Calculated properties

Ca$_{\mathrm{Rb}}$ in RbTe (Pbam, no. 55) (sublattice concentration 1/16) was studied in DSH (remark: doubtful), where its calculated widest gap near the Fermi level equals 1.872 eV.

Within DSH, V$_{\mathrm{Ga}}^{×}$ in GaCsS$_3$ (P2$_1$/c, no. 14) (40 atoms per supercell) (remark: doubtful) is found to have a calculated widest gap near the Fermi level of 2.469 eV. In experiments on undoped GaCsS3 (P21/c), the band gap is 2.78 eV (powder, optical absorption edge).

Within DD-RSH-CAM, VSr$_3$N$_3$ (Cmcm, no. 63) is found to have a calculated widest gap near the Fermi level of 2.382 eV and a calculated gap between filled and empty levels of 2.382 eV.

AlInSc$_4$N$_6$ (P2/m, no. 10) was studied in DD-r2SCANH, where its calculated widest gap near the Fermi level equals 2.033 eV and its calculated gap between filled and empty levels equals 2.033 eV.

Within HSE06, Au$_{\mathrm{In}}$ (site 2 of 2) in epsilon-InSe (sublattice concentration 1/16) is found to have a calculated widest gap near the Fermi level of 0.484 eV and a calculated gap between filled and empty levels of 0.426 eV. In the lab, undoped InSe (P-6m2) shows a band gap of 1.31 eV (4 K, near-band-edge photoluminescence peak).

A neutral Ga vacancy (site 1 of 2) in Ga3AlP2As2 (Fmm2) (32-atom cell) was studied in HSE06, where its calculated widest gap near the Fermi level equals 1.443 eV and its calculated gap between filled and empty levels equals 0.000 eV.

Within HISS, Cl$_{\mathrm{i}}^{×}$ in W$_6$PCl$_{17}$ (Imm2, no. 44) (24 atoms per supercell) (remark: doubtful) is found to have a calculated widest gap near the Fermi level of 1.404 eV.

Within r2SCAN, Sn substituting for Al (site 1 of 2) in InAl3P4 (P-4m2) (1 in 12) is found to have a calculated widest gap near the Fermi level of 1.599 eV and a calculated gap between filled and empty levels of 0.000 eV.

Within DD-RSH-CAM, tetragonal WO$_3$ (P4/nmm, no. 129) is found to have a calculated widest gap near the Fermi level of 2.052 eV and a calculated gap between filled and empty levels of 2.052 eV. In experiments on WO3 (P21/c), the band gap is 2.6 eV (n-type).

N$_{\mathrm{O}}$ (next to 4 Gd) in MoGd$_6$O$_{12}$ (R$\bar{3}$, no. 148) (8.33% N doping) was studied in revM06 (remark: doubtful), where its calculated widest gap near the Fermi level equals 3.840 eV, its calculated gap between filled and empty levels equals 3.840 eV, its net spin moment of the cell equals 41 μB and its largest spin moment on one atom equals 6.919 μB.

P$_{\mathrm{Mg}}$ in post-perovskite MgGeO$_3$ (sublattice concentration 1/6) was studied in B1WC (remark: doubtful), where its calculated widest gap near the Fermi level equals 1.149 eV. Experiment gives undoped MgGeO3 (Pbca) an optical gap of 5.68 eV (polycrystal, 295 K, diffuse reflectance).

Within PBEsol, As substituting for Ge in GeSi7 (P2/c) (1 in 4) is found to have a calculated widest gap near the Fermi level of 0.391 eV and a calculated gap between filled and empty levels of 0.000 eV.

Within HSE06, Ta$_3$Li$_3$O$_8$N (P$\bar{1}$, no. 2) (near configuration) is found to have a calculated widest gap near the Fermi level of 3.191 eV, a calculated gap between filled and empty levels of 3.191 eV and an interaction energy of the pair (negative for attraction) of -2.274 eV.

Within HSE06, VTiCl$_6$ (C2/m, no. 12) is found to have a calculated widest gap near the Fermi level of 1.395 eV, a calculated gap between filled and empty levels of 1.395 eV and a largest spin moment on one atom of 2.323 μB.

Within evGW0@r2SCAN, Te$_{\mathrm{S}}$ (site 2 of 2) in Sn$_2$S$_3$Se (C2, no. 5) (sublattice concentration 1/18) is found to have a calculated widest gap near the Fermi level of 2.956 eV and a calculated gap between filled and empty levels of 2.956 eV.

Within HISS, H$_{\mathrm{i}}^{×}$ in Si (P222$_1$, no. 17) (72 atoms per supercell) is found to have a calculated widest gap near the Fermi level of 0.879 eV, a calculated gap between filled and empty levels of 0.879 eV, a net spin moment of the cell of 1 μB and a largest spin moment on one atom of 0.177 μB. As measured, undoped Si (α) has a band gap of 1.1 eV.

Within HSE06, a neutral Co vacancy in Rb2Co2NiS4 (Fmmm) (36-atom cell) (remark: doubtful) is found to have a calculated widest gap near the Fermi level of 1.389 eV.

Te$_{\mathrm{S}}$ (next to 2 Cu and 2 Pt) in CuPt$_2$S$_4$ (P$\bar{1}$, no. 2) (sublattice concentration 1/24) was studied in HSE12+SOC, where its calculated widest gap near the Fermi level equals 1.263 eV and its calculated gap between filled and empty levels equals 1.263 eV.

Bi$_{\mathrm{Cd}}$ in CdCaK$_2$Sb$_2$ (P$\bar{4}$m2, no. 115) (sublattice concentration 1/4) was studied in SCAN0 (remark: doubtful), where its calculated widest gap near the Fermi level equals 0.907 eV and its calculated gap between filled and empty levels equals 0.907 eV.

Within HSE06, Y$_{\mathrm{Sc}}$ (site 1 of 2) in Sc$_2$MgGeO$_6$ (R3, no. 146) (sublattice concentration 1/14) is found to have a calculated widest gap near the Fermi level of 6.244 eV and a calculated gap between filled and empty levels of 6.244 eV.

Within DD-RSH-CAM, Sn$_{\mathrm{Cd}}^{×}$ in SnCdGe$_2$O$_7$ (Imma, no. 74) (44 atoms per supercell) is found to have a calculated widest gap near the Fermi level of 1.943 eV and a calculated gap between filled and empty levels of 1.792 eV.

BiCu$_2$YO$_2$Se$_2$ (P4mm, no. 99) was studied in MS0, where its calculated widest gap near the Fermi level equals 0.611 eV and its calculated gap between filled and empty levels equals 0.611 eV.

P$_{\mathrm{Te}}$ (next to 6 Ca) in Ca$_2$SrTe$_3$ (P$\bar{3}$m1, no. 164) (8.33% P doping) was studied in HSE06, where its calculated widest gap near the Fermi level equals 1.332 eV, its calculated gap between filled and empty levels equals 0.593 eV and its net spin moment of the cell equals 1 μB.

Within vdW-DF2, Cu2InGaSe2Te2 (C2) (remark: doubtful) is found to have a calculated widest gap near the Fermi level of 0.239 eV.

Within DD-PBE0, Hg$_{\mathrm{S}}^{×}$ (next to 4 Zn) in Zn$_4$HgS$_5$ (I$\bar{4}$, no. 82) (30 atoms per supercell) is found to have a calculated widest gap near the Fermi level of 2.417 eV.

Within DD-RSH-CAM, Mg$_{\mathrm{Sr}}$ (4-fold site) in HfSrO$_3$ (Cmcm, no. 63) (25% Mg doping) is found to have a calculated widest gap near the Fermi level of 6.942 eV and a calculated gap between filled and empty levels of 6.942 eV. Measurements on undoped HfSrO3 (cubic perovskite, Pm-3m) find a band gap of 6.1 eV.

Within HSE06, InAl5N5P (Cm) is found to have a calculated widest gap near the Fermi level of 0.816 eV and a calculated gap between filled and empty levels of 0.816 eV.

Within optB88-vdW, V$_{\mathrm{S}}^{×}$ (site 2 of 3) in Bi$_2$Ba$_2$S$_5$ (C2/m, no. 12) (36 atoms per supercell) is found to have a calculated widest gap near the Fermi level of 0.758 eV and a calculated gap between filled and empty levels of 0.758 eV.

Pb$_{\mathrm{In}}$ (site 2 of 3) in Al$_3$In$_3$P$_5$As (P1, no. 1) (sublattice concentration 1/6) was studied in HSE06, where its calculated widest gap near the Fermi level equals 0.683 eV and its calculated gap between filled and empty levels equals 0.000 eV.

Al$_8$P$_3$As$_2$Sb$_3$ (Cm, no. 8) was studied in B3PW91, where its calculated widest gap near the Fermi level equals 1.604 eV and its calculated gap between filled and empty levels equals 1.604 eV.

Within GW (G0W0@r2SCAN), pyrite-type GeN$_2$ is found to have a calculated widest gap near the Fermi level of 4.004 eV and a calculated gap between filled and empty levels of 4.004 eV.

A neutral O vacancy (5-fold site) in Ac2CoSnO6 (C2/m) (30-atom cell) was studied in CAM-B3LYP (remark: not the ground state), where its calculated widest gap near the Fermi level equals 5.545 eV, its calculated gap between filled and empty levels equals 5.545 eV, its net spin moment of the cell equals 9 μB and its largest spin moment on one atom equals 2.662 μB.